Calculated properties

Zr2VCN2 (P-3m1) / SevenNet-0 (machine-learned potential) / mean atomic volume: 11.4 Å3/atom
ordered WS1.25Se0.75 (Cm, no. 8) / GFN1-xTB (tight binding) / mean atomic volume: 17.6 Å3/atom
Ba3Mo2O7 (I4/mmm, no. 139) / PBEsol / mean atomic volume: 14.3 Å3/atom
ordered Ga0.5Al0.5N (P2/m, no. 10) / PBEsol / mean atomic volume: 8.9 Å3/atom
In4BrSe2S (Cm) / MACE-MPA-0 (machine-learned potential) / mean atomic volume: 30.8 Å3/atom
CuPb4Se4S4 (R3m) / PET-MAD-S 1.6 (machine-learned potential) / mean atomic volume: 26.6 Å3/atom
Sr2Hg4CdIn (R-3m, no. 166), under uniaxial strain of +1.6% in the [1-100] direction / PET-MAD-S 1.6 (machine-learned potential) / mean atomic volume: 26.5 Å3/atom
hcp copper, pressurized to 9 GPa / LDA / mean atomic volume: 10.6 Å3/atom; vs expt.: Cu (Fm-3m) at ambient pressure: volume 11.60 Å³/atom (diffraction)
Ba2PbSnO6 (Fm-3m, no. 225) / PBE / mean atomic volume: 15.4 Å3/atom
PtPdS4 (P2/m, no. 10) / rev-vdW-DF2 / mean atomic volume: 17.6 Å3/atom
zinc-blende mercury selenide, (111) in-plane biaxial strain of +1.2% / PBEsol / mean atomic volume: 29.4 Å3/atom; vs expt.: unstrained HgSe (F-43m): volume 27.98 Å³/atom (diffraction)
cobalt digermanide (I4/mmm, no. 139) / RPBE / mean atomic volume: 14.8 Å3/atom
SnSb2Te4 (I-4m2, no. 119) / PBEsol / mean atomic volume: 32.6 Å3/atom; vs expt.: SnSb2Te4 (R-3m): volume 31.94 Å³/atom (diffraction)
tetragonal perovskite barium titanate, under uniaxial strain of -0.5% in the [100] direction / r2SCAN / mean atomic volume: 12.9 Å3/atom; vs expt.: unstrained BaTiO3 (P4mm): volume 12.86 Å³/atom (diffraction)
tantalum pentoxide (Pmmn, no. 59), (100) in-plane biaxial strain of +3% / PET-OMat-S+D3(BJ) (machine-learned potential) / mean atomic volume: 14.5 Å3/atom; vs expt.: unstrained Ta2O5 (Pmmm): volume 12.73 Å³/atom (diffraction)
silver / r2SCAN / mean atomic volume: 17.3 Å3/atom; vs expt.: volume 17.05 Å³/atom (293 K, diffraction)
tellurium (C2/m, no. 12) / PET-MAD-S 1.6 (machine-learned potential) / mean atomic volume: 32.5 Å3/atom; vs expt.: Te (P3221): volume 33.77 Å³/atom (diffraction)
LiInSnO4 (Pmc21, no. 26) / MACE-MPA-0 (machine-learned potential) / mean atomic volume: 12.1 Å3/atom
Sc2LaAlO6 (R3), at 9 GPa / PBE / mean atomic volume: 11.6 Å3/atom
ordered Si0.5Ge0.5 (R-3m, no. 166), under uniaxial strain of +2% in the [11-20] direction / PBEsol / mean atomic volume: 21.7 Å3/atom
CoCu2Al (P4mm, no. 99) / EAM (force field) (remark: doubtful: it relaxed to a cell whose proportions differ from the given one's by over 8%) / mean atomic volume: 12.8 Å3/atom
CuAu-ordered Ga0.5Al0.5As (P-4m2, no. 115) / PET-OMAD-S (machine-learned potential) / mean atomic volume: 22.8 Å3/atom
Al2Zr2O7 (C2/m, no. 12), pressurized to 12 GPa / PET-OMat-S+D3(BJ) (machine-learned potential) / mean atomic volume: 11.3 Å3/atom
MnCoPd3Cu3 (P-4m2, no. 115) / PBE / mean atomic volume: 13.6 Å3/atom